First-principles data

Cu2CrInO4 (space group No. 12) was studied in DFT-PBEsol (remark: not the ground state), where its ⟨dNN⟩ (In site, 6-fold coordination) equals 2.144 angstrom.
VCuAl (space group P4/nmm) was studied in DFT (LDA), where its density of electronic states g(E) within roughly 0.4 eV on either side of the Fermi level equals 0.594 states/eV per atom.
Sn2GeSTe2 (space group No. 156) (pressure: 8 GPa) was studied in DFT-r2SCAN, where its relative volume variation equals -14.84 %.
When unstrained In (I4/mmm) is measured, the band gap is 0 eV (a metal, no gap). body-centered tetragonal In (+1% uniaxial deformation along [001]) was studied in HISS, where its theoretical band gap equals 0.00 eV.
Within DFT-HSE06, HfAuAgZn (space group No. 216) (remark: without LO-TO splitting) is found to have a maximum zone-center phonon frequency (no LO-TO splitting) of 141 cm^-1.
LuCoPO (space group No. 129) was studied in DFT-r2SCAN, where its magnetization M equals 0.13 μB per atom.
Be4CdTe5 (space group No. 119) (+0.8% uniaxial deformation along [001]) was studied in DFT-r2SCAN, where its lowest Γ-point phonon frequency excluding acoustic modes (imaginary reported as negative) equals 40.95 cm^-1.
As measured, unstrained SiC (P63mc) has a volume of 10.34 Å³/atom (diffraction). Within mBEEF, 2H-SiC (-4.5% uniaxial deformation along [0001]) is found to have an atomic volume of 9.9 Å³/atom.
Ca2YLuCo4Ge4 (space group C2/m) was studied in DFT-PBEsol, where its bulk elastic modulus equals 87 GPa.
Within DFT-r2SCAN, MgZnPbSnS4 (space group No. 10) (-1.2% uniaxial deformation along [010]) is found to have a longest Pb bond length in the first coordination shell of 2.947 angstrom and a mean lateral strain ε_lat of 0.408 %.
ordered NaSe0.75S0.25 (space group No. 156) was studied in PBE0, where its lowest Γ-point phonon frequency excluding acoustic modes (imaginary reported as negative) equals 44.52 cm^-1.
Within DFT-PBEsol, MnFe3 (space group No. 194) (remark: doubtful; without LO-TO splitting) is found to have a maximum zone-center phonon frequency (no LO-TO splitting) of 316 cm^-1.